## rock-salt TlCl (Fm-3m)
GW (G0W0@PBEsol) results
calculated band gap: 3.40 eV
measured: TlCl (Pm-3m): band gap 3.22 eV (indirect)

## Na4MnN2S (P4/mmm), at 6 GPa
r2SCAN results
calculated band gap: 0.00 eV

## KLaSn2O6 (P4/mmm, no. 123), under 10 GPa
CHGNet 0.3.0 (machine-learned potential) results
atomic volume: 13.1 Å³/atom

## Ge2HfN4 (Pm, no. 6)
PBEsol results
average nearest-neighbor distance at the 4-coordinate Hf site: 2.007 Å

## BiInSe3, free-standing 2D crystal, biaxial strain ε_∥ = +1.5%
PBEsol results
E_strain: 3.121 meV per atom
average in-plane stress (tensile positive): 1.300 N/m

## ordered Ge0.75Si0.25 (P-4m2, no. 115), (100) biaxial strain, ε = -3%
Tersoff (force field) results
lowest zone-center optical phonon frequency (negative if imaginary): 164.2 cm⁻¹

## Zn2SeTe (P3m1)
PBE0 results
calculated band gap: 1.77 eV
measured: ZnSe0.5Te0.5 (alloy, F-43m): band gap 2.12 eV

## Mg2CdZnSe4 (P3m1)
BLYP+D3(BJ) results
calculated minimum vertical band gap: 1.430 eV

## Al2S3 (aluminium sulfide) (R-3, no. 148)
r2SCAN results
remark: without LO-TO splitting
highest optical phonon frequency at Γ: 456 cm⁻¹

## rock salt mercury sulfide
PBEsol results
density of states within about 0.2 eV of the Fermi energy: 0.436 states/eV per atom
mean Fermi velocity ⟨v_F⟩: 5.650 10⁵ m/s
Hill-averaged shear modulus G_H: 21.63 GPa
polycrystalline Young's modulus (Hill): 59.66 GPa
elastic stiffness c11: 106.6 GPa
elastic stiffness c12: 70.39 GPa

## PtSn2 (P-3m1, no. 164)
PBE+D3(BJ) results
remark: without LO-TO splitting
highest optical phonon frequency at Γ: 164 cm⁻¹

## ScInN2 (C2/m)
PBEsol results
lattice parameter a: 14.11 Å
lattice constant b: 3.248 Å
length of lattice vector c: 6.407 Å
mass density: 6.558 g/cm³
mean nearest-neighbour distance: 2.247 Å
∠(a, c) of the conventional cell: 103.6 degrees

## LaLuO3 (R-3c)
HSE06 results
calculated minimum vertical band gap: 5.668 eV
measured: LaLuO3 (Pnma): optical gap 5.6 eV (at an unstated temperature, on a single crystal)

## LaLiOS (P4/nmm, no. 129)
PBEsol results
formation energy from the elements: -2.54 eV atom⁻¹

## SnSe (tin monoselenide), free-standing 2D crystal
HSE03 results
calculated minimum vertical band gap: 1.003 eV

## W3O8 (Cmmm)
MS2 results
remark: doubtful: it includes the strain energy of another functional's geometry
formation energy from the elements: -2.10 eV atom⁻¹
measured: W3O8 (phase not stated): formation enthalpy -2270 kJ/mol